DFT results

Compound; Theory; Volume [Å³ per atom]; lab value
2H β-gallium selenide; MACE-MPA-0+D3(BJ) (machine-learned potential); 24.8; volume 24.13 Å³/atom (diffraction)